{"compound": "ordered Cd0.5Zn0.5Se", "space_group": "P-4m2, #115", "method": "DFT-PBE", "theoretical direct band gap [eV]": 0.692, "measured": "Cd0.5Zn0.5Se (alloy, F-43m): band gap = 2.1 eV (experimental value quoted from Adachi's 2009 compilation)"}